DFT results

[PBEsol] Pt (space group Fm-3m): Poisson's ratio (Hill) = 0.394, longitudinal acoustic velocity (polycrystalline average) = 4.186 km s⁻¹, transverse wave speed cT in a polycrystalline solid = 1.750 km s⁻¹, elastic-constant Debye temperature TD = 238.9 K [experiment: Poisson's ratio = 0.38 (293 K), longitudinal speed of sound = 3.96 km/s (298 K), transverse speed of sound = 1730 m/s (293 K), Debye temperature = 225 K (fcc, 298 K)]
[PBEsol] iron pyrite (FeS2): Poisson's ratio (Hill) = 0.175, longitudinal acoustic velocity (polycrystalline average) = 8.550 km s⁻¹, transverse wave speed cT in a polycrystalline solid = 5.368 km s⁻¹, elastic-constant Debye temperature TD = 756.1 K [experiment: Poisson's ratio = 0.15 (pyrite, isotropic polycrystalline average), longitudinal speed of sound = 8.1 km/s (pyrite, isotropic polycrystalline average), transverse speed of sound = 5.006 km/s (295 K, Voigt-Reuss-Hill average of measured elastic constants), Debye temperature = 637 K (calorimetric, near 0 K, from T^3 law)]
[PET-OMAD-S (machine-learned potential)] AlRh (space group R-3m, no. 166): Poisson's ratio (Hill) = 0.278, longitudinal acoustic velocity (polycrystalline average) = 6.257 km s⁻¹, transverse wave speed cT in a polycrystalline solid = 3.469 km s⁻¹, elastic-constant Debye temperature TD = 488.1 K
[PBEsol] AlSb (space group F-43m), +3.6% shear strain between [001] and [110]: Poisson's ratio (Hill) = 0.270, longitudinal acoustic velocity (polycrystalline average) = 4.670 km s⁻¹, transverse wave speed cT in a polycrystalline solid = 2.623 km s⁻¹, elastic-constant Debye temperature TD = 282.4 K [experiment: unstrained AlSb (F-43m): longitudinal speed of sound = 4.85 km/s (298 K), transverse speed of sound = 2.84 km/s, Debye temperature = 292 K; unstrained AlSb (zincblende, F-43m): Poisson's ratio = 0.33]
[PBEsol] V2W (space group Fd-3m, no. 227): Poisson's ratio (Hill) = 0.323, longitudinal acoustic velocity (polycrystalline average) = 5.807 km s⁻¹, transverse wave speed cT in a polycrystalline solid = 2.967 km s⁻¹, elastic-constant Debye temperature TD = 412.6 K
[PBEsol] antifluorite K2O: Poisson's ratio (Hill) = 0.302, longitudinal acoustic velocity (polycrystalline average) = 4.522 km s⁻¹, transverse wave speed cT in a polycrystalline solid = 2.406 km s⁻¹, elastic-constant Debye temperature TD = 288.7 K
[PBEsol] zinc-blende BeSe (space group F-43m), -0.75% biaxial strain in the (001) plane: Poisson's ratio (Hill) = 0.231, longitudinal acoustic velocity (polycrystalline average) = 5.976 km s⁻¹, transverse wave speed cT in a polycrystalline solid = 3.536 km s⁻¹, elastic-constant Debye temperature TD = 456.6 K
[PET-OMAD-S (machine-learned potential)] rock salt HfN: Poisson's ratio (Hill) = 0.248, longitudinal acoustic velocity (polycrystalline average) = 5.822 km s⁻¹, transverse wave speed cT in a polycrystalline solid = 3.369 km s⁻¹, elastic-constant Debye temperature TD = 495.1 K [experiment: Poisson's ratio = 0.25 (cubic), Debye temperature = 421 K (calorimetric)]